Crystal  Symmetry  Case  measured  Functional  Remark  Result
TiMnRh₂  P4/mmm  -  -  DFT (r2SCAN)  not the ground state; doubtful: it relaxed to a cell whose proportions differ from the given one's by over 8%  volume 14 Å³/atom
Fe5Co4Ni  P4/mmm  -  -  EAM (force field)  -  elastic constant C44 123.7 GPa; Poisson's ratio (Hill average) 0.339; longitudinal speed of sound in a polycrystal 5.558 km/s; transverse speed of sound in a polycrystal 2.740 km/s; elastic Debye temperature 406.9 K
AgCuHgGeTe₄  I4̄  -0.8% uniaxial strain parallel to [110]  -  DFT (r2SCAN)  -  lattice constant c 12.23 Å; density 6.540 g/cm³; mean distance to the nearest neighbour 2.632 Å; shortest distance from Cu to its first shell of neighbours 2.559 Å; longest distance from Cu to its first shell of neighbours 2.559 Å; mean transverse strain 0.279 %
sodium bismuth titanate  R3  +1.2% (0001) biaxial strain  -  DFT (r2SCAN)  -  energy relative to the unstrained cell 3.200 meV/atom; mean in-plane stress, positive in tension 3.873 GPa
Mg₃BeZn₂S₆  Cm  -  -  DFT-PBEsol  -  density 2.818 g/cm³; mean distance to the nearest neighbour 2.281 Å; lattice constant a 14.22 Å; lattice constant b 3.812 Å; lattice constant c 9.108 Å; β of the conventional cell 104.9 °
CaAl₂Te₄  P4̄2m  -  -  hybrid DFT (HSE06)  -  bulk modulus 28 GPa
Ba₃Nb₂TiO₉  P3̄m1  -  -  DFT (r2SCAN)  -  bulk modulus 180 GPa
Tl₂VI₅Br  I4mm  at the lattice parameters of Cs₂VI₅Br  -  hybrid DFT (HSE06)  -  calculated band gap 1.1 eV
Mn₅FeCo₄  P4/mmm  -  -  DFT-PBEsol  -  lattice constant a 2.803 Å; lattice constant c 14.01 Å; density 8.544 g/cm³; mean distance to the nearest neighbour 2.424 Å
C15 HfNi2  Fd-3m  -  -  PET-OMat-S (machine-learned potential)  -  longitudinal speed of sound in a polycrystal 4.725 km/s; transverse speed of sound in a polycrystal 2.418 km/s; elastic Debye temperature 337.0 K
In₂B₂As₃Sb  Fmm2  at a pressure of 1 GPa  -  DFT-PBEsol  -  volume 21 Å³/atom
beta-CuCNS  R3m  +1.6% uniaxial strain along [11-20]  -  WC  -  hole mass (harmonic mean over directions) 0.775 m_e
C₅H₄N₂O₂  P2₁/m  -1% uniaxial strain parallel to [010]  C5H4N2O2 (P21/m): a = 6.008, b = 6.352, c = 7.483 Å (single crystal, 293 K, single-crystal X-ray diffraction, on the paper's own axes)  HSE06+D3  -  lattice constant a 5.985 Å; lattice constant b 6.148 Å; lattice constant c 7.433 Å; density 1.626 g/cm³; mean distance to the nearest neighbour 1.152 Å; shortest distance from N to its first shell of neighbours 1.323 Å
SrPbMo₂O₈  I4̄  -1.6% uniaxial strain parallel to [001]  -  DFT (r2SCAN)  -  energy relative to the unstrained cell 1.069 meV/atom; uniaxial stress, positive in tension -1.253 GPa
MnFeGeO₄  Imma  -  -  PBE+U  -  volume 12 Å³/atom
Sn2Pt3S5Se5  P3m1  at 4 GPa  -  HSE06+D3(BJ)  -  calculated smallest direct gap 1.388 eV